Computed values

LaGaSe2 in Pmn21 / AM05 / calculated band gap 1.55 eV
ScAu4Sn in #216 / PBEsol / calculated band gap 0.00 eV
TlAlPAs in #8, with the lattice vectors of InAlPAs / r2SCAN / calculated band gap 0.72 eV
beta-silicon carbide, +1% (111) biaxial strain, out-of-plane dimension fixed / r2SCAN / calculated band gap 1.67 eV [observed: unstrained SiC (3C, F-43m): band gap 2.2 eV (298 K)]
InAl2BAs4 in Amm2, on the lattice of InAl2BP4 / PBEsol / calculated band gap 0.00 eV
MgCdSi2P4 in I-4 / HSEsol / calculated band gap 2.00 eV
calcium zinc oxysulfide (CaZnOS) in #186 / r2SCAN / calculated band gap 3.39 eV [observed: optical gap 4.5 eV (the peak of the host exciton's band, not its onset, at 10 K, by luminescence excitation spectroscopy, on a powder)]
P2S3 in Pmn21 / r²SCAN0 / calculated band gap 4.04 eV
SiSeS in P21 / SCAN+rVV10 / calculated band gap 2.98 eV
HfZr3P4 in #221 / LDA / calculated band gap 0.00 eV
dimolybdenum nitride (Mo2N) in #166, at 8 GPa / HISS / calculated band gap 0.00 eV [observed: Mo2N (phase not stated) at ambient pressure: band gap 0 eV (a metal, no gap)]
Zr3Ti3Ge2Si in P-62m / r2SCAN / calculated band gap 0.00 eV